Computed values

Calculations on MoO3-II with rev-vdW-DF2 yield a density of 4.683 g/cm³, a mean distance to the nearest neighbour of 1.770 Å, a lattice constant a of 3.902 Å, a lattice constant b of 3.703 Å, a lattice constant c of 7.263 Å and a β of the conventional cell of 103.4 °. In experiments on MoO3 (P21/m), a = 3.954, b = 3.687, c = 7.095 Å (on the paper's own axes). In experiments on MoO3 (molybdite, Pnma), the density is 4.71 g/cm³ (299 K, X-ray density).
With GGA-PBE, we obtain for the strontium magnesium nitride SrMg2N2 in P-3m1, no. 164 a density of 3.716 g/cm³, a mean distance to the nearest neighbour of 2.294 Å, a lattice constant a of 3.640 Å, a lattice constant c of 6.398 Å and a mean distance from the Sr site to its 6 nearest neighbours of 2.760 Å. Experimentally, it has a = 3.622, c = 6.359 Å.
Calculations on Hf in Fm-3m, no. 225 with GGA-PBE yield a density of 13.15 g/cm³, a mean distance to the nearest neighbour of 3.171 Å, a lattice constant a of 4.484 Å and a mean distance from the Hf site to its 12 nearest neighbours of 3.171 Å. Measurements on Hf (α, P63/mmc) find a density of 13.3 g/cm³.
With GGA-PBE, we obtain for Br2 Cl1 Cu1 Na2 in P3m1, no. 156 a density of 3.604 g/cm³, a mean distance to the nearest neighbour of 2.780 Å, a lattice constant a of 4.060 Å, a lattice constant c of 9.837 Å and a mean distance from the Na site to its 6 nearest neighbours of 2.942 Å.
With GGA-PBE, we obtain for the gallium aluminum oxide GaAlO3 in R3c, no. 161 a density of 5.121 g/cm³ and a mean distance to the nearest neighbour of 1.901 Å.
Calculations on ZrNbO4 in P-4m2 with r²SCAN yield a density of 6.285 g/cm³, a mean distance to the nearest neighbour of 2.053 Å, a lattice constant a of 3.575 Å, a lattice constant c of 5.129 Å and a mean distance from the Nb site to its 4 nearest neighbours of 2.038 Å.
With GGA-PBEsol, we obtain for Ag2In3 intermetallic in C2/m, no. 12 a density of 8.829 g/cm³, a mean distance to the nearest neighbour of 2.896 Å, a lattice constant a of 5.724 Å, a lattice constant b of 3.233 Å, a lattice constant c of 11.55 Å and a β of the conventional cell of 99.56 °.
With rev-vdW-DF2, we obtain for B1 P1 in R3m, no. 160 a density of 2.176 g/cm³, a mean distance to the nearest neighbour of 1.854 Å, a lattice constant a of 3.210 Å, a lattice constant c of 10.72 Å and a mean distance from the P site to its 3 nearest neighbours of 1.854 Å. In experiments on B1 P1 (cubic, F-43m), the density is 2.97 g/cm³.
With r²SCAN, we obtain for PdCu3InBi intermetallic in P-6m2, no. 187 a density of 10.06 g/cm³, a mean distance to the nearest neighbour of 2.602 Å, a lattice constant a of 4.581 Å, a lattice constant c of 5.639 Å and a mean distance from the Pd site to its 11 nearest neighbours of 2.832 Å.
With r²SCAN, we obtain for defect stannite ZnIn2Se4 in I-42m, no. 121 a density of 5.258 g/cm³, a mean distance to the nearest neighbour of 2.510 Å, a lattice constant a of 5.809 Å, a lattice constant c of 11.44 Å and a shortest distance from In to another atom of 2.607 Å. In the lab, ZnIn2Se4 (I-42m) shows a = 5.711, c = 11.421 Å (powder X-ray diffraction). In the lab, ZnIn2Se4 (defect chalcopyrite, I-4) shows a density of 5.44 g/cm³.
Calculations on the hafnium tantalum oxide HfTaO4 in P2_1/c, no. 14 with GGA-PBE yield a density of 9.459 g/cm³, a mean distance to the nearest neighbour of 2.052 Å, a lattice constant a of 5.782 Å, a lattice constant b of 4.850 Å, a lattice constant c of 5.833 Å and a β of the conventional cell of 114.6 °.
Calculations on WGa3 intermetallic in I4/mmm, no. 139 with GGA-PBEsol yield a density of 10.82 g/cm³, a mean distance to the nearest neighbour of 2.686 Å, a lattice constant a of 3.798 Å, a lattice constant c of 8.361 Å and a mean distance from the W site to its 12 nearest neighbours of 2.778 Å.
Calculations on the lutetium yttrium nitride LuY2N3 in Immm, no. 71 with GGA-PBE yield a density of 7.612 g/cm³, a mean distance to the nearest neighbour of 2.417 Å, a lattice constant a of 3.436 Å, a lattice constant b of 4.862 Å, a lattice constant c of 10.31 Å and a mean distance from the Y site to its 6 nearest neighbours of 2.438 Å.
Calculations on the gallium germanide GaGe in F-43m, no. 216 with GGA-PBE yield a density of 4.803 g/cm³, a mean distance to the nearest neighbour of 2.519 Å, a lattice constant a of 5.817 Å and a mean distance from the Ga site to its 4 nearest neighbours of 2.519 Å.
Calculations on Cd6 Se1 Sn1 Te6 in Cm, no. 8 with GGA-PBE yield a density of 6.655 g/cm³, a mean distance to the nearest neighbour of 2.940 Å, a lattice constant a of 7.655 Å, a lattice constant b of 4.314 Å, a lattice constant c of 24.86 Å and a β of the conventional cell of 95.40 °.
Calculations on the hafnium sulfide HfS2 in Fd-3m, no. 227 with GGA-PBE yield a density of 5.766 g/cm³, a mean distance to the nearest neighbour of 2.554 Å, a lattice constant a of 10.38 Å and a mean distance from the Hf site to its 6 nearest neighbours of 2.554 Å. In experiments on HfS2 (hexagonal, P-3m1), the density is 6.03 g/cm³ (theoretical density).
Calculations on CdMnSe2 in I-42d with GGA-PBE yield a density of 4.985 g/cm³, a mean distance to the nearest neighbour of 2.562 Å, a lattice constant a of 6.026 Å, a lattice constant c of 11.94 Å and a mean distance from the Se site to its 4 nearest neighbours of 2.604 Å.
With PBE+D3(BJ), we obtain for Ba1 Bi1 F1 S2 in P4/nmm, no. 129 a density of 5.840 g/cm³, a mean distance to the nearest neighbour of 2.631 Å, a lattice constant a of 4.134 Å, a lattice constant c of 14.29 Å and a mean distance from the Ba site to its 4 nearest neighbours of 2.623 Å.
With GGA-PBEsol, we obtain for cubic SrCoO3 (+1% biaxial strain in the (001) plane) a density of 5.917 g/cm³, a mean distance to the nearest neighbour of 2.047 Å, a shortest distance from Sr to its first shell of neighbours of 2.674 Å, a longest distance from Sr to its first shell of neighbours of 2.700 Å and a strain normal to the (001) plane of -0.982 %. In experiments on unstrained SrCoO3 (perovskite, Pm-3m), the density is 5.605 g/cm³ (from unit-cell volume).
With GGA-PBEsol, we obtain for Mn in Im-3m, no. 229 a density of 8.790 g/cm³, a mean distance to the nearest neighbour of 2.380 Å, a lattice constant a of 2.748 Å and a shortest distance from Mn to another atom of 2.380 Å. Experiment gives Mn (bcc) a density of 7.43 g/cm³ (293 K).
Calculations on Nb1 Sb1 Se4 in P-6m2, no. 187 with rVV10 yield a density of 5.843 g/cm³, a mean distance to the nearest neighbour of 2.755 Å, a lattice constant a of 3.628 Å, a lattice constant c of 13.22 Å and a mean distance from the Se site to its 3 nearest neighbours of 2.755 Å.
Calculations on the lanthanum bismuth indium oxide La2BiInO6 in P-6m2, no. 187 with GGA-PBE yield a density of 6.773 g/cm³, a mean distance to the nearest neighbour of 2.267 Å, a lattice constant a of 3.924 Å, a lattice constant c of 12.82 Å and a mean distance from the In site to its 2 nearest neighbours of 2.086 Å.
With GGA-PBEsol, we obtain for B1 N1 in P-6m2, no. 187 a density of 3.555 g/cm³, a mean distance to the nearest neighbour of 1.801 Å, a lattice constant a of 2.456 Å, a lattice constant c of 2.219 Å and a shortest distance from B to another atom of 1.801 Å. Experiment gives B1 N1 (phase not stated) a density of 2.25 g/cm³ (300 K).
Calculations on WAl3 intermetallic in I4/mmm, no. 139 with GGA-PBEsol yield a density of 7.349 g/cm³, a mean distance to the nearest neighbour of 2.697 Å, a lattice constant a of 3.815 Å, a lattice constant c of 8.223 Å and a mean distance from the W site to its 12 nearest neighbours of 2.769 Å.